First-principles data

Crystal & Symmetry & System & lab value & Theory & Remark & Result \\
\hline
VAuO2 & R-3m & - & - & DFT-PBEsol & doubtful & density ρ 8.911 g cm⁻³; average distance from each atom to its closest neighbor 2.131 Å; cell parameter a 2.761 Å; c lattice constant 23.70 Å; average distance from the V site to its 6 nearest neighbors 1.921 Å \\
cubic HfSrO3 & Pm-3m & - & - & rSCAN & without LO-TO splitting & highest Γ-point phonon frequency 601 cm-1 \\
PbSc3C & Pm-3m & - & - & PET-MAD-S 1.6 (machine-learned potential) & - & longitudinal wave velocity of the polycrystalline aggregate 5.401 km/s; transverse elastic wave velocity in the polycrystal 3.318 km/s; θD from the mean sound velocity 409.9 K \\
AlB7N8 & Imm2 & - & - & PBE+D3(BJ) & - & calculated band gap 2.04 eV \\
NbLiO3 & C2/m & under uniaxial strain of +1.6% in the [100] direction & unstrained NbLiO3 (R3c): volume = 10.62 Å³/atom (293 K, diffraction) & DFT-PBEsol & - & cell volume per atom 12.0 Å^3/atom \\
Cu6SbAsS8 & Pm & biaxial ε∥ = +1.2%, (100) plane & - & DFT (LDA) & - & DOS within ~0.4 eV of EF 0.364 states/eV per atom \\
Al2PAs & R3m & +2.25% biaxial strain in the (11-20) plane, other dimensions held & - & SevenNet-0+D3(BJ) (machine-learned potential) & - & strain energy 13.41 meV atom⁻¹; average in-plane stress (tensile positive) 4.275 GPa \\
Pd3Fe2Mn & P4/mmm & +1.5% shear deformation between [001] and [100] & - & WC & - & DOS within ~0.2 eV of EF 0.728 states/eV per atom; spin polarisation near the Fermi level -60.11 %; largest local magnetic moment (spin contribution) 3.817 μB \\
Ga4Se3S & P3m1 & -4.5% biaxial strain in the (0001) plane, other dimensions held & - & rev-vdW-DF2 & - & effective mass of electrons 0.35 m_0 \\
Hf2TaBa3O9 & P4/mmm & - & - & SevenNet-0 (machine-learned potential) & - & B0 161 GPa \\
CdC6 & P6/mmm & - & - & DFT-PBE & - & formation enthalpy -0.03 eV/atom \\
Ta3WSe5Te3 & P3m1 & - & - & DFT (r2SCAN) & doubtful: it includes the strain energy of another functional's geometry & formation enthalpy -0.60 eV/atom \\
PbGeSi & Imma & - & - & PET-OMat-S (machine-learned potential) & - & formation enthalpy 0.25 eV/atom \\
Fe2Co3Pt & Cmmm & - & - & MACE-MPA-0 (machine-learned potential) & - & lowest ω_opt(Γ) (< 0 if imaginary) -33.37 cm-1 \\
PbBaCs2Cl6 & P4/mmm & at a pressure of 4 GPa & - & DFT-PBE & - & ΔV/V0 -13.76 % \\
CuZnO2 & P3m1 & - & - & optB88-vdW+U & - & DOS within ~0.4 eV of EF 0.627 states/eV per atom \\
orthorhombic Mn2Ca3O7 & Cmc2_1 & +3% strain along the [001] axis, no transverse cell relaxation & - & DFT (r2SCAN) & - & effective mass of electrons 0.64 m_0 \\
HgZnSeTe & P3m1 & - & - & DFT (r2SCAN) & - & cell volume per atom 29.0 Å^3/atom \\
Co5Ru3 & Pmm2 & - & - & DFT-PBE & - & DOS within ~0.2 eV of EF 1.482 states/eV per atom \\
ScAl3N4 & P-43m & - & - & hybrid DFT (HSE06) & - & calculated band gap 4.52 eV \\
MoAl7 & Pm-3 & - & - & EAM (force field) & - & B0 83 GPa \\
Mg2CdCaSe4 & Cm & +1% biaxial strain in the (001) plane & - & PBE+D3 & doubtful & mh* (harmonic average over directions) 0.784 m_0 \\
VZrN2 & Pmmn & lattice fixed to that of ZrTiN2 & - & DFT-PBE & - & DOS within ~0.2 eV of EF 0.576 states/eV per atom \\
InCu2ScO4 & C2/m & - & - & hybrid DFT (HSE06) & - & calculated smallest direct gap 2.711 eV \\